Calculated properties

| crystal | symmetry | system | experimental value | method | remark | result |
|---|---|---|---|---|---|---|
| KNa2AsO4 | I-42m | - | - | DFT (r2SCAN) | - | E_f -1.92 eV atom⁻¹ |
| V3IrRh2 | C2/m | - | - | DFT (r2SCAN) | - | lowest ω_opt(Γ) (< 0 if imaginary) 75.64 cm-1 |
| Ti3GeO8 | C222 | - | - | LAK | - | computed bandgap 2.97 eV |
| Ti3Rh2Ag | P4/mmm | - | - | DFT-PBEsol | - | elastic stiffness c33 192.2 GPa; elastic stiffness c44 61.89 GPa; largest local spin magnetic moment μ_spin 0.279 μB; directionally averaged bare plasma frequency 4.483 eV; intraband plasma frequency ωp (E ∥ ab) 4.665 eV; c-axis Drude plasma frequency 4.095 eV |
| BaLaTe2 | C2/m | - | - | HSEsol | - | V/N 36.6 Å3/atom |
| Sr5MgSeS5 | Cm | - | - | DFT-PBEsol | - | V/N 25.6 Å3/atom |
| Ba2RhCu2 | R-3m | - | - | DFT-PBEsol | - | E_f -0.06 eV atom⁻¹ |
| NaLiSrBr4 | Cm | - | - | PET-OMAD-S (machine-learned potential) | - | arithmetic mean of the Voigt and Reuss shear moduli 4.82 GPa; polycrystalline Young's modulus (Hill) 12.66 GPa; Γ-point frequency of the computational cell's topmost phonon branch 289.4 cm-1; Poisson's ratio from the Hill-averaged bulk and shear moduli 0.314; longitudinal wave speed cL in a polycrystal 2.291 km s⁻¹; polycrystalline shear wave velocity 1.192 km s⁻¹ |
| VWRuC | P-6m2 | - | - | SevenNet-l3i5 (machine-learned potential) | - | lowest ω_opt(Γ) (< 0 if imaginary) 37.05 cm-1 |
| ordered CdI1.5Cl1.5 | C2 | +2% (001) biaxial strain | - | DFT-PBEsol | - | computed bandgap 2.22 eV |
| TiAs | P63/mmc | +4.5% uniaxial strain along [11-20] | - | PBEsol+DMFT | - | highest long-lived on-site d-electron moment in the paramagnetic (PM) phase 0.131 μB; largest unscreened (instantaneous) d-shell local moment 1.619 μB; quasiparticle mass renormalization 1.211 |
| Ti2Ag4Ni2B | I4/mmm | - | - | PBEsol+DMFT | - | highest long-lived on-site d-electron moment in the paramagnetic (PM) phase 1.065 μB; largest unscreened (instantaneous) d-shell local moment 1.897 μB; quasiparticle mass renormalization 1.776 |
| V5Cu | Cmmm | - | - | DFT-PBEsol | - | bulk modulus K 192 GPa |
| CdInPSe | R3m | - | - | PET-MAD-S 1.6 (machine-learned potential) | - | elastic stiffness c44 18.76 GPa; Poisson's ratio from the Hill-averaged bulk and shear moduli 0.324; longitudinal wave speed cL in a polycrystal 4.110 km s⁻¹; polycrystalline shear wave velocity 2.096 km s⁻¹; elastic-constant Debye temperature TD 232.7 K |
| Sc3Co6CdIn2 | C2/m | - | - | rev-vdW-DF2 | - | average DOS within approximately ±0.4 eV of the Fermi level 0.857 states/eV per atom |
| CoB (cobalt monoboride) | Pnma | +1.5% (010) biaxial strain | unstrained CoB (Pnma): volume = 7.86 Å³/atom (diffraction) | DFT-PBEsol | - | V/N 7.6 Å3/atom |
| Lu2HfC2 | Immm | - | - | DFT (r2SCAN) | - | average DOS within approximately ±0.4 eV of the Fermi level 0.357 states/eV per atom; Γ-point frequency of the computational cell's topmost phonon branch 614.9 cm-1 |
| Ta2NbCN2 | Cm | - | - | revTPSS | doubtful: it includes the strain energy of another functional's geometry | E_f -0.94 eV atom⁻¹ |
| YNi4Sn | Cmmm | - | - | LDA (VWN) | - | computed bandgap 0.00 eV |
| In2GaAlSb4 | Cm | - | - | PET-OMAD-S (machine-learned potential) | - | E_f -0.08 eV atom⁻¹ |
| Pb3SnTe4 | R-3m | - | - | DFT (r2SCAN) | - | V/N 34.2 Å3/atom |
| LuCuGe | P63mc | - | - | DFT-PBEsol | - | ρ(300 K) 21.7 μΩ·cm |
| NaBaCaAgBr6 | R3 | - | - | PET-OMat-S (machine-learned potential) | - | E_f -1.76 eV atom⁻¹ |
| Sc3Te2Se | P-3m1 | -4.5% uniaxial strain along [0001], other dimensions held | - | DFT (r2SCAN) | - | mean nearest-neighbor separation 2.786 angstrom; min. Se–1NN distance 2.689 angstrom; distance from Se to its farthest first-shell neighbor 2.689 angstrom |